First-principles data

Calculations on InMnSn intermetallic [P4/nmm] with PBEsol (remark: without LO-TO splitting) yield a highest-frequency Γ mode without LO–TO splitting of 210 cm-1. Calculations on indium zirconium fluoride (In2ZrF6) [C2/m] (ε_[100] = +1%, uniaxial) with r2SCAN (remark: doubtful: the cell may not be fully relaxed) yield an average electronic part of the relative permittivity of 3.162. With r2SCAN, we obtain for Rb2AgNbO4 [I-4] an electron band mass of 0.70 m₀. Calculations on CV2 [P-3m1] (+3% uniaxial strain along [0001], other dimensions held) with SCAN yield a D(E) averaged from about 0.2 eV below to about 0.2 eV above EF of 0.406 states/eV per atom, an average vF of 2.248 10⁵ m/s, a strain energy of 11.45 meV atom⁻¹ and a σ_uniaxial (tensile > 0) of 12.45 GPa. Calculations on LuOBr [P4/nmm] with WC yield a calculated smallest direct gap of 4.111 eV. Calculations on Bi2O2ClBr [P4mm] with HSE06 (remark: doubtful: it relaxed to a cell whose proportions differ from the given one's by over 8%) yield a volume of 21 Å³/atom. With optB88-vdW, we obtain for NiSn intermetallic [P2_13] a D(E) averaged from about 0.2 eV below to about 0.2 eV above EF of 0.495 states/eV per atom. With PBEsol, we obtain for WRuAl2 intermetallic [P4/mmm] (remark: without LO-TO splitting) a highest-frequency Γ mode without LO–TO splitting of 363 cm-1. Calculations on La2GeMoO8 [I-4] with MACE-MPA-0 (machine-learned potential) yield a volume of 14 Å³/atom. When unstrained HfSe2 (1T, P-3m1) is measured, the smallest direct gap is 2.02 eV (reflectivity). Calculations on 1T-HfSe2 (ε_[1-100] = +1.6%, uniaxial) with DD-PBE0 yield a calculated smallest direct gap of 1.948 eV. With r²SCAN+D3(BJ)-ATM, we obtain for Cs4CuAg3Po4 [I-42m] an E_form of -0.6 eV atom⁻¹. With r²SCAN+D3(BJ)-ATM, we obtain for Al5PAs3Sb [Imm2] a volume of 23 Å³/atom. With r2SCAN, we obtain for Ta3NbW2Ag2 intermetallic [Pmm2] (constrained to the Ta3NbW2Ru2 lattice) a D(E) averaged from about 0.2 eV below to about 0.2 eV above EF of 0.801 states/eV per atom. Calculations on rubidium potassium zinc phosphide (RbKZn2P2) [P-3m1] with HSE06 yield a volume of 26 Å³/atom. With HSEsol, we obtain for PtAg3 intermetallic [Pm-3m] (ε_[111] = +3%, uniaxial) (remark: doubtful) an average vF of 10.92 10⁵ m/s. In the lab, unstrained Cu2HgI4 (I-42m) shows a volume of 32.45 Å³/atom (diffraction). With GFN1-xTB (tight binding), we obtain for β-Cu2HgI4 (ε_[001] = +3%, uniaxial) a volume of 34 Å³/atom. With r2SCAN, we obtain for Ba2Rh2Si3Ge3 [C2] a volume of 20 Å³/atom. With r2SCAN, we obtain for Al3GaO6 [Pc] (+2% uniaxial strain along [010], other dimensions held) (remark: without LO-TO splitting) a highest-frequency Γ mode without LO–TO splitting of 763 cm-1. Calculations on Mo2PtNi intermetallic [Pmm2] with LDA yield a volume of 14 Å³/atom. Calculations on indium niobium oxide (InNbO3) [P4mm] with evGW0@PBEsol yield a calculated bandgap energy of 2.8 eV. With r2SCAN, we obtain for Y5In [P4/mmm] an incompressibility of 43 GPa. Calculations on Mg5PdZn intermetallic [P4/mmm] with HSE06 yield a calculated bandgap energy of 0.0 eV. As measured, BaO (Fm-3m) at ambient pressure has a band gap of 4.2 eV (single crystal). Calculations on rock-salt BaO [Fm-3m] (at 2 GPa) with LC-ωPBE yield a calculated bandgap energy of 8.4 eV. Calculations on La2Co4B2SiGe [Amm2] with HSE06 yield a volume of 15 Å³/atom.